Simulation summary

Ga incorporated on the Zn sublattice (Ga_{Zn}) in InZnCa in #157 (1 in 9) was studied in PBEsol, where its ΔE_sub equals -0.35 eV. Within HSE06, a neutral Ge vacancy (V_{Ge}) in Rh3La2Ge in #166 (24-atom cell, from the pure elements) (remark: doubtful: it includes the strain energy of another functional's geometry) is found to have a defect formation enthalpy ΔHf of 3.24 eV. Fe2Zn13S6Se9 in #1 (close pair) was studied in PBEsol (remark: doubtful: the reference from which the result counts may be unsound), where its pair interaction energy E_int (negative values indicate attraction) equals -0.095 eV. Within HSE06, As incorporated on the Se sublattice (As_{Se}) in Sb2SeTe2 in #62 (1 in 8) (remark: doubtful: it relaxed to a cell whose proportions differ from the given one's by over 8%) is found to have a calculated maximum bandgap in the neighbourhood of the Fermi energy of 0.481 eV, a calculated energy gap between occupied and unoccupied states of 0.481 eV, a M_tot per cell of 1 μ_B and a largest on-site spin moment of 0.487 μ_B. In the lab, undoped Sb2SeTe2 (R-3m) shows a band gap of 0.34 eV (296 K, optical transmission). the CdPb2SeTe2(110) surface in #12 (12.5 Å film) was studied in TM (remark: doubtful: it includes the strain energy of another functional's geometry), where its specific surface energy equals 0.29 J m⁻². The (010) surface of V5Co in Cmmm (18.3 Å film) was studied in r2SCAN, where its specific surface energy equals 3.15 J m⁻². Within TASK, a 2D slab of 3R-WS2 in #160 (2 layers) is found to have an electron affinity (EA) of 3.83 eV. the Pd3La3Ge(010) surface in #44 (6.5 Å film) was studied in r2SCAN, where its average nearest-neighbour interatomic distance equals 2.748 Å, its slab thickness between the outermost nuclei equals 4.691 Å and its shortest nearest-neighbor distance equals 2.458 Å. Within HSE06+D3(BJ), P incorporated on the Te sublattice (P_{Te}) in ordered W0.25Mo0.75Se1.5Te0.5 in #187 (1 in 6) (remark: doubtful: it includes the strain energy of another functional's geometry) is found to have a ΔE_sub of 0.35 eV. Fe substituting for V in Ba2VS4 in I4/mmm (1 in 5) was studied in PBEsol (remark: doubtful), where its DOS within ~0.4 eV of EF equals 0.436 states/eV per atom, its spin polarization ratio near the Fermi energy equals 52.49 %, its M_tot per cell equals 1.845 μ_B and its largest on-site spin moment equals 0.686 μ_B. A neutral Sc-on-Ba antisite (Sc_{Ba}) (site 1 of 2) in BiSc2Ba3O9 in #164 (30-atom cell, from the pure elements) was studied in r2SCAN, where its defect formation enthalpy ΔHf equals -1.69 eV. The (11-20) surface of SrAuAs in P-6m2 (6.7 Å film) was studied in PBEsol, where its DOS within ~0.2 eV of EF equals 0.221 states/eV per atom.